Computed values

Calculations on BaPtTe6 [#2] with SevenNet-l3i5 (machine-learned potential) (remark: without LO-TO splitting) yield a highest Γ-point phonon frequency of 168 cm-1.
Calculations on AlBiSe2 [#15] (at the lattice parameters of AlBiS2) with optB88-vdW yield a DOS near E_F (about ±0.4 eV) of 0.119 states/eV per atom.
Calculations on SnSi9 [Imm2] with PET-OMAD-S (machine-learned potential) yield a Debye temperature Θ_D from the average sound velocity of 460.5 K.
With HSE06, we obtain for Zr2VTiSi4 [Pm] a theoretical electronic band gap of 0.00 eV.
With r2SCAN, we obtain for KAuICl [#160] a hole conductivity effective mass (directional harmonic mean) of 1.621 m0, a C11 of 8.73 GPa, a C12 of 7.25 GPa, a C13 of 9.73 GPa and a C33 of 25.15 GPa.
With MS2, we obtain for KTaF6 [Fm-3m] (remark: doubtful) an effective mass of electrons of 8.10 m0.
Calculations on HfMoTiN3 [#164] with MS-PBEl yield a volume of 10.4 Å3/atom.
With PET-OMat-S (machine-learned potential), we obtain for PtNiGe2 [#26] an enthalpy of formation of -0.38 eV atom⁻¹.
Calculations on wurtzite BP (ε_[11-20] = +1%, uniaxial) with evGW@r2SCAN yield a theoretical direct band gap of 3.745 eV. Measurements on BP (F-43m) find a smallest direct gap of 4.25 eV (film, photo- and electroreflectance).
With PBEsol, we obtain for CsCl-type RuAl (+1% equibiaxial strain in (110), other strain components zero) an electron-phonon coupling parameter of 0.370 and an electron MFP at 300 K of 8.470 nm.
Calculations on Na2Bi2O2SSe [#99] (+1.5% [001] uniaxial strain, lateral dimensions fixed) with r2SCAN+D4 yield a lowest zone-center optical phonon frequency (negative if imaginary) of -39.34 cm-1, an average high-frequency dielectric constant of 7.176 and a directionally averaged long-wavelength refractive index of 2.679.
With MACE-MPA-0 (machine-learned potential), we obtain for MgCuAs [#129] a volume of 16.7 Å3/atom. In the lab, it shows a volume of 16.31 Å³/atom (diffraction).
With LMBJ, we obtain for ordered Sc0.5In0.5N [#129] a hole conductivity effective mass (directional harmonic mean) of 0.580 m0.
With SevenNet-0 (machine-learned potential), we obtain for LaLiSTe [#166] (-0.75% equibiaxial strain in (10-10)) (remark: without LO-TO splitting) a highest Γ-point phonon frequency of 280 cm-1.
With HSE06, we obtain for MgYZr2C [#123] (remark: doubtful: it includes the strain energy of another functional's geometry) an enthalpy of formation of -0.34 eV atom⁻¹.
Calculations on WTe2 [#160] with rVV10 yield a Γ-point frequency of the computational cell's topmost phonon branch of 227.5 cm-1.
Calculations on Rh2Sn3Pb [#42] (under 12 GPa) with PET-MAD-S 1.6 (machine-learned potential) (remark: without LO-TO splitting) yield a highest Γ-point phonon frequency of 245 cm-1.
With PET-MAD-S 1.6 (machine-learned potential), we obtain for AgLa2Y [#119] a lowest zone-center optical phonon frequency (negative if imaginary) of -40.08 cm-1.
Calculations on VPtGe [#11] with vdW-DF-cx yield a theoretical electronic band gap of 0.00 eV.
With r2SCAN, we obtain for Al3Ni2 [#71] (+2% equibiaxial strain in (100)) an a of 2.753 Å, a unit cell dimension b of 3.705 Å, a lattice constant c of 13.04 Å, a density ρ of 4.953 g/cm³, a mean nearest-neighbour distance of 2.453 Å and a shortest bond length from Al to its first coordination sphere of 2.444 Å. Measurements on unstrained Al3Ni2 (P-3m1) find a density of 4.787 g/cm³ (X-ray).
Calculations on La2In2TeSe3 [#6] with r2SCAN+SOC yield an enthalpy of formation of -1.52 eV atom⁻¹.
Calculations on Li4OBrI [#107] with MACE-MPA-0 (machine-learned potential) (remark: without LO-TO splitting) yield a highest Γ-point phonon frequency of 535 cm-1.
Calculations on NbVC [#11] with PBEsol (remark: without LO-TO splitting) yield a highest Γ-point phonon frequency of 684 cm-1.
Calculations on LaPt4Ag [#187] with optB88-vdW yield a volume of 19.6 Å3/atom.
With SCAN, we obtain for ordered Zr0.5Ti0.5Al3 [#123] (remark: doubtful) a DOS near E_F (about ±0.2 eV) of 0.529 states/eV per atom.
With r2SCAN, we obtain for CaSeO4 [#31] a density ρ of 3.571 g/cm³, a mean nearest-neighbour distance of 1.749 Å, an a of 6.928 Å, a unit cell dimension b of 4.977 Å, a lattice constant c of 4.938 Å and an average of the 6 shortest interatomic distances from the Ca site of 2.420 Å. As measured, CaSeO4 (tetragonal, I41/a) has a density of 3.93 g/cm³.
With rVV10, we obtain for NbBSe [#166] (ε_[1-100] = +0.75%, uniaxial) a volume of 15.5 Å3/atom.
Calculations on ZnWO4 [P2/c] (-1% uniaxial strain along [010]) with r2SCAN yield an E(ε) − E(0) of 0.523 meV per atom and a σ_uniaxial (tensile > 0) of -1.543 GPa.
With SCAN, we obtain for HfGaSe [#129] a volume of 18.4 Å3/atom.
With SevenNet-l3i5+D3(BJ) (machine-learned potential), we obtain for As2Se3 [#164] (+0.8% equibiaxial strain in (0001)) an E(ε) − E(0) of 0.807 meV per atom and an avg. in-plane stress (+ = tension) of 0.686 GPa.
With HSE12, we obtain for Mg3HgSe2Te2 [#156] a volume of 30.3 Å3/atom.
Calculations on ZrIr2In [P4/mmm] with r2SCAN yield a volume of 17.1 Å3/atom.